Calculated properties

Calculations on SnW7Si16O48 in No. 5 with r2SCAN+U (remark: the magnetic order is undecided) yield a net magnetization of 0.19 Bohr magnetons per atom.
With r2SCAN+rVV10, we obtain for LiAgGa2Te4 in No. 82 a shear modulus of 16 GPa and a Young's modulus E of 42 GPa.
Calculations on Li2CdGe in No. 225 with r2SCAN+rVV10 yield a shear modulus of 18 GPa and a Young's modulus E of 48 GPa.
With r2SCAN+rVV10, we obtain for Sc2SnTe4 in No. 12 an atomic volume of 31.9 Å3/atom.
With r2SCAN, against HSE06's band edges, we obtain for interstitial Cl in Ba3Sc4O9 in R-3m a donor ionization energy ΔED from the conduction band edge of 3.91 eV, an acceptor charge transition level referenced to the VBM of 1.81 eV and a depth of the defect's deepest level from the nearer band edge of 1.81 eV.
Calculations on the (21-31) surface of MoAl2 in P6222 with r2SCAN yield a surface energy γ of 1.77 J/m².
Calculations on Ag2CuPS4 in No. 82 with r2SCANh yield an atomic volume of 20.0 Å3/atom.
Calculations on CuHg2InSe4 in No. 8 with the study of doping limits (r2SCAN, against HSE06's band edges) yield an EC − EF at the n-type doping limit of -0.42 eV, a p-type pinning energy relative to the VBM of 0.33 eV and a lower of the n-type and p-type doping limits of -0.42 eV.
With r2SCAN, we obtain for CsSmO2 in No. 194 a hydrogenic donor ionization energy ED of 36.76 meV, an aB* of a hydrogen-like donor of 10.7 angstrom and an ε_static (point-charge screening) of 17.9.
With r2SCAN, we obtain for a (111) slab of Sr2CuSi3 in No. 69 a surface energy γ of 0.91 J/m².
Calculations on La5Zn2O2 in No. 46 with r2SCAN+rVV10 yield a bulk elastic modulus of 59 GPa.
With r2SCAN, we obtain for a dilute Re solute in Ti4N5 in I4/m a dissolution energy of rhenium of -0.28 eV, an enthalpy of dissolution per Re atom at saturation of -0.14 eV and a ΔV per Re atom of -0.6 Å^3.
Calculations on TiSb in No. 225 with r2SCAN yield an atomic volume of 22.1 Å3/atom. As measured, TiSb (P63/mmc) has a volume of 22.91 Å³/atom (diffraction).
With r2SCAN, we obtain for U2Co21B6 in Fm-3m a D_calc of 10.05 g/cm3, a decomposition energy ΔEd (compound minus competing phases) of 6 meV atom⁻¹, an E_coh per atom of 5.26 eV/atom and a total DOS at the Fermi energy of 0.84 per eV per atom.
Calculations on Ca2PbSnTe4 in No. 123 with HSE06 yield a computed minimum vertical gap between the valence and conduction bands of 0.75 eV.
Calculations on Fe2Ge3 in R-3c with r2SCAN yield an atomic volume of 15.6 Å3/atom.